{"compound": "ZnTe", "space_group": "P6₄22", "measured": "ZnTe (zincblende, F-43m): band gap = 2.28 eV (300 K)", "method": "DD-r2SCANH", "calculated E_g (direct) [eV]": 1.381}
{"compound": "B₅AlAs₂Sb₄", "space_group": "P3m1", "method": "HSE", "calculated electronic band gap [eV]": 0.0}
{"compound": "CdZnTe₂", "space_group": "Pmm2", "system": "+2% biaxial strain in the (001) plane", "method": "bond-order (force field)", "lowest zone-center optical phonon frequency (negative if imaginary) [cm^-1]": 36.26}
{"compound": "Ti2Ag3", "space_group": "C2/m", "method": "EAM (force field)", "remark": "without LO-TO splitting", "maximum zone-center phonon frequency (no LO-TO splitting) [cm^-1]": 241}
{"compound": "La₂ZnSn", "space_group": "Pmm2", "method": "BLYP", "remark": "doubtful: it includes the strain energy of another functional's geometry", "formation energy [eV per atom]": -0.5}
{"compound": "PdNiSn₄", "space_group": "P4/mmm", "system": "on the lattice of PdAuSn4", "method": "r²SCAN", "phonon contribution to the basal-plane electrical resistivity at 300 K [micro-ohm cm]": 18.19, "phonon contribution to the c-axis resistivity at 300 K [micro-ohm cm]": 22.94, "dimensionless electron–phonon coupling λ_el-ph": 0.573, "conduction-electron mean free path at 300 K [nm]": 6.702}
{"compound": "La₂Ag₃In", "space_group": "Cm", "method": "BLYP", "remark": "doubtful: it includes the strain energy of another functional's geometry", "formation energy [eV per atom]": -0.4}
{"compound": "BeZnCdTe₃", "space_group": "Cc", "method": "HISS", "polycrystalline longitudinal sound velocity [km/s]": 3.933, "transverse sound velocity v_t of the polycrystalline aggregate [km/s]": 2.175, "Debye temperature Θ_D from the average sound velocity [K]": 237.5}
{"compound": "MgCdZn2O4", "space_group": "I-4m2", "method": "MACE-MPA-0 (machine-learned potential)", "formation energy [eV per atom]": -1.6}
{"compound": "GeGa2O4", "space_group": "Ama2", "method": "GFN1-xTB (tight binding)", "bulk modulus K [GPa]": 55}
{"compound": "LaCuC₂", "space_group": "Amm2", "method": "BEEF-vdW", "mean density of states in a window of roughly ±0.2 eV centred on E_F [states/eV per atom]": 0.308, "average electron speed at the Fermi level [10⁵ m/s]": 3.893, "polarization-averaged intraband plasma energy [eV]": 3.284, "direction-averaged ρλ [10⁻¹⁶ Ω m²]": 21.95}
{"compound": "YPdAlSi₂", "space_group": "I4̄m2", "method": "r²SCAN", "phonon contribution to the basal-plane electrical resistivity at 300 K [micro-ohm cm]": 49.25, "phonon contribution to the c-axis resistivity at 300 K [micro-ohm cm]": 35.58, "dimensionless electron–phonon coupling λ_el-ph": 0.421, "conduction-electron mean free path at 300 K [nm]": 6.595}
{"compound": "CaCu2SiS4", "space_group": "I-42m", "method": "GGA-PBEsol", "calculated electronic band gap [eV]": 1.8}
{"compound": "Y₄HfZrN₆", "space_group": "C2/m", "method": "GGA-PBEsol", "lowest zone-center optical phonon frequency (negative if imaginary) [cm^-1]": 126.9}
{"compound": "AgInZrTe₃", "space_group": "P2₁/m", "method": "r²SCAN", "lattice constant a [Å]": 8.957, "lattice constant b [Å]": 4.188, "lattice constant c [Å]": 10.13, "ρ [g/cm^3]": 6.402, "average nearest-neighbour interatomic distance [Å]": 2.927, "cell angle beta (conventional cell) [deg]": 108.0}
{"compound": "SrIrRh", "space_group": "Imma", "method": "HSE", "mean atomic volume [A^3/atom]": 19}
{"compound": "Y3Sc2InN6", "space_group": "P3m1", "method": "r²SCAN", "harmonic mean of the directional hole effective masses [m_e]": 0.445}
{"compound": "V3Hg", "space_group": "Pm-3n", "method": "HISS", "mean density of states in a window of roughly ±0.2 eV centred on E_F [states/eV per atom]": 0.422, "degree of spin polarisation around E_F [%]": 23.21, "maximum local spin moment [Bohr magnetons]": 1.817}
{"compound": "Al₂NP", "space_group": "Pmn2₁", "system": "on the lattice of Ga2NP", "method": "r²SCAN", "average nearest-neighbour interatomic distance [Å]": 2.040, "Al-site bond distance averaged over the first neighbor shell [Å]": 2.019}
{"compound": "Cs2SrHgCl6", "space_group": "Fm-3m", "method": "r²SCAN", "mean atomic volume [A^3/atom]": 33}
{"compound": "In4GaPAs4", "space_group": "R3m", "method": "GGA-PBEsol", "lowest zone-center optical phonon frequency (negative if imaginary) [cm^-1]": 32.45}
{"compound": "Zr₂AlC", "space_group": "R3m", "method": "OFR2", "formation energy [eV per atom]": -0.7}
{"compound": "hexagonal-diamond Ge", "space_group": "P63/mmc", "system": "-1.2% biaxial strain in the (11-20) plane", "measured": "unstrained Ge (4-layer polytype, P63/mmc): highest zone-centre phonon = 299 cm⁻¹ (powder, Raman)", "method": "GFN1-xTB (tight binding)", "remark": "without LO-TO splitting", "maximum zone-center phonon frequency (no LO-TO splitting) [cm^-1]": 238}
{"compound": "Ta₂AgPd₃", "space_group": "Pm", "method": "SevenNet-0 (machine-learned potential)", "Debye temperature Θ_D from the average sound velocity [K]": 222.9}
{"compound": "LaCo₂BSi", "space_group": "I4mm", "method": "r²SCAN", "lattice constant a [Å]": 3.701, "lattice constant c [Å]": 10.85, "ρ [g/cm^3]": 6.609, "average nearest-neighbour interatomic distance [Å]": 2.263, "mean interatomic distance between silicon and its 4 nearest neighbouring atoms [Å]": 2.217}
{"compound": "AlNbO₄", "space_group": "F4̄3m", "method": "PBEsol+U", "effective mass of electrons [m_e]": 2.30}
{"compound": "Ca₄SeS₅", "space_group": "Cm", "system": "on the lattice of Ba4SeS5", "method": "HSE06+BSE", "remark": "doubtful: a control may not isolate what it is meant to, or may not be quite as described", "binding energy of the lowest zero-momentum exciton [eV]": 0.521, "lowest optically allowed excitonic transition energy [eV]": 2.317}
{"compound": "BaB₂GeO₆", "space_group": "R3̄", "system": "-1.5% uniaxial strain along [0001]", "method": "GGA-PBEsol", "lowest zone-center optical phonon frequency (negative if imaginary) [cm^-1]": 103.2, "average ε_∞": 3.364, "static refractive index n(0) averaged over directions": 1.834, "birefringence Δn (n_e − n_o)": -0.119}
{"compound": "K₂Ga₂S₂TeSe", "space_group": "Pm", "method": "PBEsol+D3(BJ)", "remark": "doubtful: it includes the strain energy of another functional's geometry", "formation energy [eV per atom]": -0.7}
{"compound": "Tl₂SnCd₂Te₄", "space_group": "C2/m", "method": "GGA-PBEsol", "remark": "without LO-TO splitting", "maximum zone-center phonon frequency (no LO-TO splitting) [cm^-1]": 151}
{"compound": "In₆NP₄As", "space_group": "P3m1", "system": "at 2 GPa", "method": "PET-OMat-S (machine-learned potential)", "mean atomic volume [A^3/atom]": 24}
{"compound": "ZrCu₂Ga", "space_group": "Fm3̄m", "system": "-2.25% uniaxial strain along [111], other dimensions held", "method": "HSE", "remark": "without LO-TO splitting", "maximum zone-center phonon frequency (no LO-TO splitting) [cm^-1]": 228}